Calculated properties

Q: What does SevenNet-l3i5 (machine-learned potential) give for Pt4NiSi5 in P3m1?
A: The cell volume per atom is 15.9 Å3/atom.

Q: What does PBEsol give for AlNiCu in I4mm?
A: The product of resistivity and electron mean free path in the ab plane is 7.181 10⁻¹⁶ Ω m² and the ρλ along the c-axis is 7.723 10⁻¹⁶ Ω m².

Task: estimate the revTPSS result for CaCu5-type LaCu5 in P6/mmm.
Answer: E_f -0.10 eV/atom
When LaCu5 (P6/mmm) is measured, the formation enthalpy is -0.131 eV/atom (298 K).

Task: estimate the PBEsol result for Hf6WGa2 in P-62m.
Answer: cell volume per atom 19.6 Å3/atom

Q: What does PBE give for CoWP in Pnma (-1.2% biaxial strain in the (001) plane)?
A: The density of states within about 0.4 eV of the Fermi energy is 0.648 states/eV per atom, the E_strain is 5.287 meV/atom and the half-trace of the in-plane stress tensor (compression negative) is -5.742 GPa.

Q: What does PBE give for WMo2 in Fmmm?
A: The density of states within about 0.2 eV of the Fermi energy is 0.571 states/eV per atom and the average electron speed at the Fermi level is 7.345 10⁵ m/s.

Task: estimate the rigid-ion Morse (force field) result for ZrGeO4 in I-4m2 (remark: doubtful: it relaxed to a cell whose proportions differ from the given one's by over 8%).
Answer: incompressibility 217 GPa
In experiments on ZrGeO4 (I41/a), the bulk modulus is 238 GPa (high-pressure angle-dispersive powder X-ray diffraction).

Q: What does revPBE give for Ge2SiN4 in R3m (remark: doubtful: it includes the strain energy of another functional's geometry)?
A: The E_f is -0.16 eV/atom.

Task: estimate the PBE result for high quartz (SiO2).
Answer: cell volume per atom 14.0 Å3/atom
Experiment gives it a volume of 13.23 Å³/atom (diffraction).

Task: estimate the LDA result for Mo2S2SeTe in P3m1 (-2% biaxial strain in the (0001) plane).
Answer: E_strain 12.40 meV/atom and half-trace of the in-plane stress tensor (compression negative) -5.270 GPa

Task: estimate the MACE-MPA-0 (machine-learned potential) result for FeGaO3 in R32.
Answer: incompressibility 138 GPa
In the lab, FeGaO3 (R3c) shows a bulk modulus of 223 GPa (powder, synchrotron X-ray diffraction in a diamond anvil cell).

Task: estimate the MACE-MPA-0+D3(BJ) (machine-learned potential) result for SnSrTi2O6 in Fm-3m.
Answer: Hill shear modulus 102.1 GPa, VRH-averaged elastic modulus E 260.4 GPa, second-order elastic constant C11 333.2 GPa, second-order elastic constant C12 122.7 GPa, second-order elastic constant C44 100.1 GPa and polycrystalline Poisson's ratio ν (Hill average) 0.275

Q: What does PBEsol give for a 2D form of In4Te2SeS (-1.5% uniaxial strain along a shortest lattice vector)?
A: The calculated minimum direct energy gap is 0.881 eV.

Q: What does PBEsol give for TaWN2 in P-6m2?
A: The density of states within about 0.2 eV of the Fermi energy is 0.408 states/eV per atom, the average electron speed at the Fermi level is 5.549 10⁵ m/s, the directionally averaged bare plasma frequency is 5.946 eV, the intraband plasma energy for polarisation parallel to the basal plane is 5.930 eV, the Drude plasma frequency for light polarized along c is 5.979 eV and the direction-averaged resistivity scaling figure of merit (ρ0λ) is 8.454 10⁻¹⁶ Ω m².

Task: estimate the GW (G₀W₀@PBEsol) result for ScAlN2 in P4/mmm (+0.8% biaxial strain in the (100) plane).
Answer: calculated minimum direct energy gap 1.742 eV

Task: estimate the GW (G₀W₀@PBEsol) result for B1 MgO.
Answer: calculated band-gap energy 6.87 eV
In experiments on it, the band gap is 7.8 eV.

Task: estimate the LDA result for TaNbO5 in Pm.
Answer: a-axis lattice constant 3.817 Å, unit-cell parameter b 3.837 Å, c-axis length 6.743 Å, theoretical density 6.197 g/cc, average nearest-neighbour interatomic distance 1.914 Å and conventional unit cell angle β 106.2 degrees

Task: estimate the SevenNet-0+D3(BJ) (machine-learned potential) result for TiHf2SiO8 in Pm.
Answer: E_f -3.19 eV/atom

Q: What does optB88-vdW+U give for CdO in F-43m (remark: without LO-TO splitting)?
A: The highest phonon wavenumber at q = 0 (without LO–TO splitting) is 330 1/cm.
In experiments on CdO (rocksalt, Fm-3m), the highest zone-centre phonon is 262 cm⁻¹ (infrared measurements).

Q: What does HSE06@PBE give for rock-salt CsF in Fm-3m (+3% biaxial strain in the (001) plane)?
A: The calculated minimum direct energy gap is 7.564 eV.

Q: What does PBEsol give for body-centered cubic Ni?
A: The cell volume per atom is 10.5 Å3/atom.
As measured, Ni (Fm-3m) has a volume of 10.94 Å³/atom (diffraction).

Q: What does rev-vdW-DF2 give for Sn3Pb3C4Ge2 in P3m1 (remark: doubtful: the average over energy may be far from the value at the Fermi level itself, and can even change the other way)?
A: The density of states within about 0.4 eV of the Fermi energy is 0.244 states/eV per atom.

Q: What does GFN1-xTB (tight binding) give for Ga5P3As2 in R3m (-1% uniaxial strain along [0001])?
A: The E_strain is 0.809 meV/atom and the σ_uniaxial (tensile > 0) is -1.112 GPa.

Q: What does PBE give for La4LuSc3O12 in P-1?
A: The conduction-band effective mass is 1.39 m_e.